DFT results

Experimentally, SrTiO3 (Pm-3m) has a smallest direct gap of 3.75 eV (perovskite, ellipsometry). At the DFT-HSE06 level, cubic SrTiO3 (Pm-3m) (started as Pm-3m) shows a calculated smallest direct gap of 3.673 eV.